First-principles data

r²SCAN run on CoNa3O3 (P-1) finished: formation energy per atom = -1.50 eV atom⁻¹
r²SCAN run on PtSeS (P3m1) finished: volumetric mass density = 7.85 g/cm3, energy above the convex hull of competing phases = 13 meV/atom, cohesive energy per atom = 4.16 eV atom⁻¹
HSE06+D3 run on magnesium chromate (MgCrO4) (Cmcm) finished: V/N = 11.7 Å³ per atom [observed: volume 11.78 Å³/atom (diffraction)]
the bands' velocities (r²SCAN, with PBEsol's spin-orbit correction) run on PtZr2Si2 (C2/m), spin-orbit: if heavy finished: r2SCAN plasma energy including any spin-orbit correction = 2.75 eV
r²SCAN's bands fitted to HSE06's (with spin-orbit coupling) run on antifluorite distrontium silicide, temperature: 900, bands: hse06, carriers: electrons, doping: 19 finished: SOC-included HSE06 gap of the input bands = 0.74 eV
r²SCAN run on Li8Ag (I4/mmm) finished: volumetric mass density = 1.60 g/cm3, energy above the convex hull of competing phases = 4 meV/atom, cohesive energy per atom = 1.77 eV atom⁻¹, total density of states (TDOS) at EF = 0.42 per eV per atom
r²SCAN, with independent particles run on Sc3Ru2Au (P-3m1) finished: imaginary part of the film's refractive index at 365 nm = 2.68, film n at 365 nm = 3.25
r²SCAN run on ScNbO4 (Cmcm), (010) surface finished: ionization energy = 7.34 eV
r²SCAN run on Cd4HgS5 (R3m) finished: volumetric mass density = 5.28 g/cm3, energy above the convex hull of competing phases = 10 meV/atom, cohesive energy per atom = 2.64 eV atom⁻¹ [observed: Cd4HgS5 (phase not stated): density 5.492 g/cm³ (orthorhombic, X-ray density from lattice parameters)]
r²SCAN+rVV10 run on cadmium telluride (CdTe) finished: direction-averaged CLTE at 300 K (full QHA with r2SCAN) = 4.6 10⁻⁶/K, proportion of the positive part of the thermal expansion coefficient α at 300 K cancelled by phonons with Grüneisen parameter γ < 0, from the r2SCAN functional = 56 % [observed: linear thermal expansion coefficient 4.9 10⁻⁶/K (zincblende, average)]
r²SCAN run on PtTiSi (Pnma) finished: compression modulus = 204 GPa
HSE06 with spin-orbit coupling where it matters, at 300 K run on MoMg3N4 (Pmn21) finished: n-type DOS effective mass md* at the HSE06 level = 5.34 mₑ
r²SCAN+U run on TiNaF4 (Pbcn) finished: net magnetic moment μ = 0.00 μB per atom
r²SCAN run on AgMg2InSe4 (Cm), (11-1) surface finished: surface energy σ = 0.40 J/m2
Eliashberg theory (on r²SCAN's linear response, with PBEsol's spin-orbit correction) run on La4GeTe3 (Cmmm) finished: linear specific heat coefficient γel (r2SCAN, incl. any SOC correction) = 10.36 mJ/(mol K²), anisotropic Eliashberg Tc (r2SCAN, with any spin-orbit correction) = 0.0 K, electron-phonon mass enhancement parameter λ = 0.26, superconducting critical temperature Tc from the isotropic Eliashberg equations = 0.0 K, λ⟨ω²⟩ (r2SCAN, with any SOC correction) = 45 meV², r2SCAN logarithmically averaged phonon energy ħω_log, with the spin-orbit coupling correction if any = 11.9 meV
r²SCAN+U run on Fe-langasite TaFe3Sr3Si2O14 finished: shear modulus μ = 37 GPa, elastic modulus = 100 GPa